DFT results

Nb₃C₁₄Te₆ (P3) by r2SCAN+rVV10 => calculated energy band gap 0.0 eV
AgPS₃ (C2/m) by DD-r2SCANH with spin-orbit coupling => calculated energy band gap 2.8 eV
FeCoOsGe (F-43m) by r2SCAN meta-GGA => calculated energy band gap 0.0 eV
SO₃I₂Cl (P1̄) by HSE06+D3 => calculated energy band gap 0.9 eV
Li₃EuSb₂ (P3̄m1) by r2SCAN+rVV10 => calculated energy band gap 0.0 eV
Mn2CuBi2 (P-6m2) by r2SCAN meta-GGA => calculated energy band gap 0.0 eV
chalcopyrite BeSiAs₂ (I4̄2d) by HSE06 hybrid DFT => calculated energy band gap 1.6 eV
LiIn₂SbO₆ (Pmn2₁) by HSE06 hybrid DFT => calculated energy band gap 3.6 eV
Sc2InCl5F2 (C2/m) by r2SCAN+rVV10 => calculated energy band gap 2.5 eV
KKrTeF7 (Cmcm) by HSE06 hybrid DFT => calculated energy band gap 5.2 eV
Ba2NiIrO6 (Fm-3m) by r2SCAN meta-GGA => calculated energy band gap 0.8 eV
Mn₃Cl₈ (C2/m) by r2SCAN+U+rVV10 => calculated energy band gap 0.3 eV
SrCm₂O₄ (Cmcm) by HSE06 hybrid DFT => calculated energy band gap 3.7 eV
CsLi2Br3 (Cmc21) by r2SCAN+rVV10 => calculated energy band gap 5.2 eV
BaLa₂ThO₆ (P3̄m1) by HSE06 hybrid DFT => calculated energy band gap 4.5 eV
Rb2TiTeS2 (Cmcm) by HSE06 with spin-orbit coupling => calculated energy band gap 1.6 eV
TlScS₂ (P6₃/mmc) by HSE06 hybrid DFT => calculated energy band gap 1.4 eV; vs observed: band gap = 1.51 eV (optical)
MgBe₂(PO₄)₂ (P4̄) by HSE06 hybrid DFT => calculated energy band gap 7.8 eV
Cs₂PoO₃ (P6₃) by DD-r2SCANH with spin-orbit coupling => calculated energy band gap 6.2 eV
Co₂SbO₅ (P1) by r2SCAN+U => calculated energy band gap 1.4 eV
Ba₂PdTiO₆ (Fm3̄m) by r2SCAN meta-GGA => calculated energy band gap 0.9 eV
Rb2KScF6 (P21/c) by DD-r2SCANH with spin-orbit coupling => calculated energy band gap 12.6 eV
Na₂Ag₄SeS₂ (P3m1) by r2SCAN meta-GGA => calculated energy band gap 0.5 eV
LiBC₃ (Pmm2) by r2SCAN meta-GGA => calculated energy band gap 0.0 eV